Calculated properties

According to DFT (r2SCAN), hexagonal chromium disilicide (at 5 GPa) (remark: without LO-TO splitting) has an ω_max(Γ) of 508 cm^-1. Experiment gives CrSi2 (P6422) at ambient pressure a highest zone-centre phonon of 456 cm⁻¹ (single crystal, 295 K, circularly polarised Raman).

According to DFT (PBEsol), C49-titanium disilicide (-2% biaxial strain in the (100) plane) (remark: without LO-TO splitting) has an ω_max(Γ) of 480 cm^-1.

According to HSE03, Sc₄PSe₃ in Pm3̄m (-2% biaxial strain in the (111) plane) (remark: without LO-TO splitting) has an ω_max(Γ) of 305 cm^-1.

At the PET-MAD-S 1.6 (machine-learned potential) level, Cu₂PtIn in I4/mmm (remark: without LO-TO splitting) shows an ω_max(Γ) of 206 cm^-1.

According to hybrid DFT (HSE06), TaNbV4 in F-43m (on the lattice of ZrNbV4) (remark: without LO-TO splitting) has an ω_max(Γ) of 273 cm^-1.

At the DFT (PBEsol) level, Nb₄CN in Cmmm (remark: without LO-TO splitting) shows an ω_max(Γ) of 700 cm^-1.

At the PET-OMAD-S+D3(BJ) (machine-learned potential) level, carbon dioxide (CO₂) in R3̄c (remark: without LO-TO splitting) shows an ω_max(Γ) of 2380 cm^-1. As measured, CO2 (alpha-CO2 (cubic), Pa-3) has a highest zone-centre phonon of 2344 cm⁻¹ (film, 65 K, infrared transmission spectroscopy).

At the AM05+U level, Y₃InN in Pm3̄m (remark: without LO-TO splitting) shows an ω_max(Γ) of 414 cm^-1.

According to DFT (r2SCAN), LuCuSn in P63mc (remark: without LO-TO splitting) has an ω_max(Γ) of 189 cm^-1.

According to hybrid DFT (HSE06), Be₂CuGaSe₄ in I4̄2m (remark: without LO-TO splitting) has an ω_max(Γ) of 518 cm^-1.

At the DFT (PBEsol) level, Cd₂HgBe₂S₅ in R3m (remark: without LO-TO splitting) shows an ω_max(Γ) of 624 cm^-1.

At the DFT (r2SCAN) level, Na₂InGaSe₄ in I4̄2m (remark: without LO-TO splitting) shows an ω_max(Γ) of 259 cm^-1.

At the hybrid DFT (HSE06) level, TiPt2Al in Fm-3m (on the lattice of TiCu2Al) (remark: without LO-TO splitting) shows an ω_max(Γ) of 341 cm^-1.

At the PET-OMAD-S (machine-learned potential) level, copper aluminum sulfide (CuAlS₂) in C2 (remark: without LO-TO splitting) shows an ω_max(Γ) of 462 cm^-1. Measurements on CuAlS2 (I-42d) find a highest zone-centre phonon of 446 cm⁻¹ (single crystal, 300 K, Raman scattering).

According to DFT (r2SCAN), Ni₂AuCd in P4/mmm (+0.5% uniaxial strain along [100]) (remark: without LO-TO splitting) has an ω_max(Γ) of 223 cm^-1.

According to r2SCAN+rVV10, SnGeBi₂S₅ in R3m (remark: doubtful: differences from other cells or methods may come from unequal k-meshes, smearings or other settings; without LO-TO splitting) has an ω_max(Γ) of 285 cm^-1.

At the PET-MAD-S 1.6+D3(BJ) (machine-learned potential) level, ZnMoN2 in P63/mmc (+0.75% biaxial strain in the (10-10) plane) (remark: without LO-TO splitting) shows an ω_max(Γ) of 747 cm^-1.

According to DFT (r2SCAN), silver tetracyanoborate (AgBC₄N₄) in P4̄3m (+2.25% uniaxial strain along [111], other dimensions held) (remark: without LO-TO splitting) has an ω_max(Γ) of 2314 cm^-1.

According to DFT (PBEsol), Sc₂PAs in R3̄m (remark: without LO-TO splitting) has an ω_max(Γ) of 317 cm^-1.

According to DFT (PBEsol), Zr₄NiCu₃ in P4/mmm (remark: without LO-TO splitting) has an ω_max(Γ) of 209 cm^-1.

At the DFT (PBEsol) level, InAl₂N₃ in P3m1 (at 4.5 GPa) (remark: without LO-TO splitting) shows an ω_max(Γ) of 804 cm^-1.

At the DFT (PBEsol) level, calcium indate (CaIn₂O₄) in Cmcm (+0.5% biaxial strain in the (100) plane) (remark: without LO-TO splitting) shows an ω_max(Γ) of 602 cm^-1.

At the DFT (PBEsol) level, c-zirconium(IV) nitride (+2% biaxial strain in the (001) plane, other dimensions held) (remark: without LO-TO splitting) shows an ω_max(Γ) of 637 cm^-1.

At the DFT (r2SCAN) level, Sb₂Al₂N₃P in P3m1 (remark: without LO-TO splitting) shows an ω_max(Γ) of 790 cm^-1.